Computed values

1. ZrTi2SnS8 (P2): r2SCAN+D3(BJ) atomic volume 21.1 Å³ per atom
2. monoclinic tungstia (P2₁/c), under biaxial strain of +1.5% in the (010) plane: SevenNet-l3i5 (machine-learned potential) atomic volume 14.8 Å³ per atom; vs experiment: unstrained WO3 (P21/c): volume 13.24 Å³/atom (diffraction)